DFT results

PET-OMat-S (machine-learned potential) gives Fe2SbAsS2 (space group P21, monoclinic) an energy of formation of -0.4 eV/atom. DFT-PBE gives InGaTeSe (space group P2/m, monoclinic) (remark: doubtful: the cell and its end members may not have kept one structure) an energy of mixing from InGaTe2 and InGaSe2 in the P2/m structure of 27.27 meV/atom. DFT-PBEsol gives substitutional gallium on the zinc site (Ga_Zn) (site 2 of 5) in MgCd2Zn5O8 (space group P3m1, trigonal) (substitution level 1/15) a lattice constant a of 3.300 Å, a lattice constant c of 21.60 Å, a mean distance from the doped site to its 4 nearest neighbours of 1.889 Å and a change in volume per atom of -0.208 %. Measurements on Al (Fm-3m) find a volume of 16.41 Å³/atom (diffraction). DFT-PBE predicts that Al (space group Fm-3m) has a volume of 17 Å³/atom. vdW-DF2 predicts that Hf substituting for Zr in ZrV2 (space group I41/amd) (under -1.2% of biaxial strain in the (001) plane, 25% Hf) has a density of states within about 0.4 eV of the Fermi level of 1.877 states/eV per atom. DFT-PBEsol predicts that the neutral indium self-interstitial (In_i) in InGa2Al3N6 (space group P3m1, trigonal) (supercell size: 36 atoms) (remark: doubtful: the moment doesn't fit the electron count, so bands are partly filled on this k-mesh) has a calculated widest gap near the Fermi level of 0.714 eV and a calculated gap between filled and empty levels of 0.000 eV. DFT (LDA) gives a sheet of rhombohedral Bi2Se3 (space group R-3m) (1 layer) an electron affinity of 5.1 eV. DFT (r2SCAN) gives AlIn3N4 (space group P-43m, cubic) a volume of 14 Å³/atom. hybrid DFT (HSE06) gives a (001) film of BaCl2 (about 9 Å thick, with I for the outermost Cl) an ionization energy of 7.3 eV. hybrid DFT (HSE06) gives a neutral tungsten vacancy (V_W) (next to 3 S and 3 Se) in W2SSe3 (space group P3m1, trigonal) (supercell size: 24 atoms) (remark: doubtful: the moment doesn't fit the electron count, so bands are partly filled on this k-mesh) a calculated gap between filled and empty levels of 0.000 eV, a net spin moment of the cell of 1.5 μB and a largest spin moment on one atom of 0.144 μB. DFT-PBEsol predicts that the (11-20) surface plane of zinc silicon nitride (ZnSiN2) (space group R3m, rhombohedral) (9.2 Å thick layer) has a surface energy of 1.2 J/m2. DFT-PBE predicts that a freestanding sheet of InGaSSe (remark: doubtful) has an electron affinity of 4.7 eV. DFT-PBEsol gives C substituting for B in Li3Zr2Ir3B (space group R3m) (1 in 4) a lattice constant a of 5.684 Å, a lattice constant c of 13.19 Å, a mean distance from the doped site to its 6 nearest neighbours of 2.054 Å and a change in volume per atom of -0.515 %. DFT-PBE predicts that the (001) surface plane of fcc titanium (6.1 Å thick layer) has a density of states within about 0.2 eV of the Fermi level of 2.242 states/eV per atom. PET-MAD-S 1.6 (machine-learned potential) predicts that a freestanding sheet of Sc2Sb2SeS3Te2 has an energy of formation of -1.0 eV/atom. PBE+D3(BJ) predicts that a freestanding sheet of CuSbPCl (space group P3m1, trigonal) (1-layer-thick film) has a cleavage energy of 0.6 J/m2.